1. MgTl [R-3m], no spin: r2SCAN atomic volume 25 Å³ per atom; vs observed: MgTl (Pm-3m): volume = 23.88 Å³/atom (diffraction)
2. Hf3TlS6 [P-62m, #189]: r2SCAN atomic volume 25 Å³ per atom
3. SrAl2 [Imma]: r2SCAN atomic volume 25 Å³ per atom
4. Ag2LiI3 [Imm2, #44]: r2SCAN+rVV10 atomic volume 34 Å³ per atom
5. LuLiCs2Cl6 [Fm-3m, #225]: r2SCAN+rVV10 atomic volume 27 Å³ per atom
6. MgTl2S2 [P-3m1, #164]: r2SCAN+rVV10 atomic volume 25 Å³ per atom
7. La2RhSi2 [C2/m]: r2SCAN atomic volume 23 Å³ per atom
8. ScSF [I4/m, #87]: r2SCAN atomic volume 18 Å³ per atom
9. PdGdP [P63/mmc, #194]: r2SCAN atomic volume 19 Å³ per atom
10. TiHf2HgS6 [R-3, #148]: r2SCAN+rVV10 atomic volume 28 Å³ per atom
11. Na3PO2S2 [Fmm2, #42]: r2SCAN atomic volume 18 Å³ per atom; vs observed: Na3PO2S2 (Pbca): volume = 18.17 Å³/atom (diffraction)
12. InZnCdCu3 [Pmma, #51]: r2SCAN atomic volume 15 Å³ per atom